Computed values

| formula | symmetry | case | theory | result | experimental value |
|---|---|---|---|---|---|
| C₄O₅Zr | No. 83 | - | r²SCAN+rVV10 | mean atomic volume 15 Å³/atom | - |
| chromium tetraphosphide | No. 15 | - | DFT-r2SCAN | magnetic moment per atom 0.0 Bohr magnetons per atom | - |
| thallium tungstate | No. 164 | - | a calculation of effective masses (r²SCAN on HSE06's structure, without spin-orbit coupling) | smallest principal effective mass of holes 2.05 mₑ; maximum eigenvalue of the hole effective-mass tensor 2.79 mₑ; separation ΔE between the top valence band and the next lower band at the hole band edge 0.65 eV; minimum energy separation to the next conduction band for states near the CBM 0.11 eV; smallest separation ΔE_min to the next band for near-edge hole states 0.34 eV | - |
| tetragonal rutile tin dioxide | - | - | an optimally tuned hybrid with spin-orbit coupling | computed electronic band gap 3.6 eV | band gap 3.5 eV (rutile) |
| Cu3Au-type Pt₃Zr | - | - | r²SCAN, for the best-conducting or the mean polarisation | interband onset energy (interband ε₂ = 1, best-conducting or average polarisation) 0.63 eV | - |
| NaCN2H | Pbcm | - | DFT-r2SCAN | mean atomic volume 12 Å³/atom | volume 11.86 Å³/atom (diffraction) |
| alpha-CdSO4 | Pmn21 | - | DFT-HSE06 | computed direct gap Eg^dir 5.57 eV | - |
| N₂S₃Sc₂Zr₂ | No. 166 | - | DFT-r2SCAN | density 4.55 g/cm3; E_hull (compound itself excluded from the hull) 54 meV atom⁻¹; energy of cohesion 6.24 eV per atom; density of states at the Fermi level 0.22 per eV per atom | - |
| Cd₃Pd₂Y | No. 191 | element: Y | PET-MAD, harmonic, on a structure that the potential relaxed and DFT didn't | MLIP-predicted lowest ω_opt(Γ) (< 0 if imaginary) -33 cm^-1; highest zone-centre mode wavenumber from an ML force field neglecting LO/TO splitting 237 cm^-1; phonon ω_min over cell-doubling q (ML potential, < 0 if imaginary) -35 cm^-1; frequency of the most unstable phonon mode with a machine-learned interatomic potential (negative, or 0 if all modes are stable) -35 cm^-1; highest phonon frequency from a machine-learned interatomic potential 248 cm^-1 | - |
| thallium phosphide | No. 186 | - | DFT-HSE06 | magnetic moment per atom 0.0 Bohr magnetons per atom | - |
| NaLiZn2P2 | P63mc | - | r²SCAN+rVV10 | enthalpy of formation -0.5 eV per atom | - |
| Na7Pd4As | P4/mmm | - | DFT-r2SCAN | hyperbolic bandwidth 0.00 eV; C* 7; L* value 83; a* 3; b* component in CIE L*a*b* color space 6; minimum ħω_p over polarizations 3.73 eV | - |